We ran DFT-r2SCAN on Cs2CuAlF6 (P4/mmm) and found that its density ρ is 4.74 g cm⁻³, its energy above the convex hull of competing phases is 74 meV atom⁻¹ and its atomization energy per atom is 4.43 eV atom⁻¹.
When Li8Bi2O7 (Cm) is calculated with DFT-r2SCAN, the volume is 11.9 Å^3/atom.
When RbNi(SeH)Se (Cmce, orthorhombic) is calculated with r²SCAN+rVV10, the density ρ is 4.61 g cm⁻³, the energy above the convex hull of competing phases is 83 meV atom⁻¹ and the atomization energy per atom is 3.26 eV atom⁻¹.
When BaSc2F8 (Fm-3m) is calculated with DFT-r2SCAN, the E_f is -4.05 eV atom⁻¹.
We ran DFT-HSE06 on Rb2AgBiBr6 (Fm-3m, cubic) and found that its theoretical bandgap energy is 2.11 eV.
We ran DFT-r2SCAN on TiH3 (P63/mmc) and found that its density ρ is 3.53 g cm⁻³, its energy above the convex hull of competing phases is 83 meV atom⁻¹, its atomization energy per atom is 3.24 eV atom⁻¹ and its N(EF) is 0.43 per eV per atom.
We ran DFT-PBE on Lu2IrAl (Fm-3m) and found that its volume is 20.3 Å^3/atom.
We ran DFT-PBE on RbTlSe2 (I-42d, tetragonal) and found that its net magnetic moment μ is 0.00 Bohr magnetons per atom.
We ran DFT-r2SCAN on MoMn3B4 (Imm2, orthorhombic) (remark: the magnetic order is undecided) and found that its highest magnetic moment on any atom is 2.54 Bohr magnetons, its magnetic polarization J is 0.00 T, its Fermi-level spin polarization magnitude is 0.0 % and its energy gain of the FM state over the most stable alternative spin configuration is 0.0 meV per magnetic atom.
We ran r²SCAN+rVV10 on RbCeTe2 (R-3m, rhombohedral) and found that its E_f is -1.67 eV atom⁻¹.
When SrP2O6 (C2, monoclinic) is calculated with DFT-r2SCAN, the volume is 14.2 Å^3/atom. Measurements on SrP2O6 (P21/c) find a volume of 13.76 Å³/atom (diffraction).
We ran DFT-r2SCAN on TiS (P-6m2, hexagonal) and found that its volume is 14.8 Å^3/atom. In the lab, TiS (R-3m) shows a volume of 14.86 Å³/atom (diffraction).
When La3Cd2I (P4/mmm, tetragonal) is calculated with DFT-PBE, the volume is 31.1 Å^3/atom.
When LiBe2FeO4 (R-3m) is calculated with r²SCAN+U, the G is 108 GPa and the Young's modulus of elasticity is 266 GPa.
We ran r²SCAN+U on Fe3V2O8 (P-1, triclinic) (remark: the magnetic order is undecided) and found that its highest magnetic moment on any atom is 3.92 Bohr magnetons, its magnetic polarization J is 0.16 T and its energy gain of the FM state over the most stable alternative spin configuration is -147 meV per magnetic atom.
We ran r²SCAN+U+rVV10 on MnAlF5 (Cmcm) and found that its volume is 11.9 Å^3/atom. As measured, it has a volume of 12.03 Å³/atom (diffraction).
We ran r²SCAN+U+rVV10 on Ag2MnI4 (I-42m, tetragonal) and found that its theoretical bandgap energy is 2.66 eV.
When Dy2AlGe2 (P4/mbm) is calculated with DFT-r2SCAN, the E_f is -0.81 eV atom⁻¹.
When TiSnSb (Fddd, orthorhombic) is calculated with DFT-r2SCAN, the density ρ is 7.31 g cm⁻³, the energy above the convex hull of competing phases is 49 meV atom⁻¹, the atomization energy per atom is 3.83 eV atom⁻¹ and the N(EF) is 0.52 per eV per atom.
When ordered Mg0.5Zn0.5Se0.5S0.5 (I212121, orthorhombic) is calculated with r²SCANh, the theoretical Eg (direct) is 3.43 eV, the density ρ is 3.67 g cm⁻³ and the energy above the convex hull of competing phases is 47 meV atom⁻¹.
We ran DFT-r2SCAN on NaMnO2 (Cmmm, orthorhombic) and found that its highest magnetic moment on any atom is 3.23 Bohr magnetons, its magnetic polarization J is 0.00 T and its energy gain of the FM state over the most stable alternative spin configuration is -88 meV per magnetic atom. In experiments on NaMnO2 (C2/m), the ordered moment is 2.92 μB (for Mn, neutron powder diffraction).
When SrCaCu (Cmcm, orthorhombic) is calculated with DFT-r2SCAN, the E_f is -0.06 eV atom⁻¹.
We ran PBE0 on HfB2O5 (P21/c) and found that its E_f is -2.94 eV atom⁻¹.
When rutile PdF2 (P42/mnm) is calculated with PBE0, the volume is 14.2 Å^3/atom. In experiments on PdF2 (P42/mnm), the volume is 13.64 Å³/atom (diffraction).
When LiYCu2As2 (P-3m1, trigonal) is calculated with DFT-r2SCAN, the theoretical bandgap energy is 0.00 eV.
When spinel Mg2GeO4 is calculated with G0W0 with the Bethe-Salpeter equation (from r²SCAN), the theoretical G0W0+BSE optical gap is 6.12 eV, the lowest G₀W₀-BSE excitation energy at Q = 0 is 6.12 eV and the theoretical electron–hole binding energy counted in the optical gap E_opt is 0.45 eV. Experimentally, Mg2GeO4 (spinel, Fd-3m) has an optical gap of 5.1 eV (film, spectroscopic ellipsometry).
When glaserite-type Rb1.5Na0.5RuO4 is calculated with DFT-r2SCAN, the volume is 17.9 Å^3/atom.
When CuSeO4 (Cmcm, orthorhombic) is calculated with DFT-r2SCAN, the volume is 12.1 Å^3/atom.
We ran DFT-r2SCAN on Li6Zn5O8 (P1, triclinic) and found that its E_f is -1.77 eV atom⁻¹.
We ran DFT-r2SCAN on BaLaMnFeO6 (F-43m) and found that its E_f is -2.67 eV atom⁻¹.
When LiBF4 (I-42m, tetragonal) is calculated with DFT-r2SCAN, the volume is 10.3 Å^3/atom. In experiments on LiBF4 (P3121), the volume is 12.67 Å³/atom (200 K, diffraction).
When Nb2OsIrSn2 (R3m) is calculated with DFT-r2SCAN, the density ρ is 11.15 g cm⁻³, the energy above the convex hull of competing phases is 40 meV atom⁻¹, the atomization energy per atom is 6.14 eV atom⁻¹ and the N(EF) is 0.87 per eV per atom.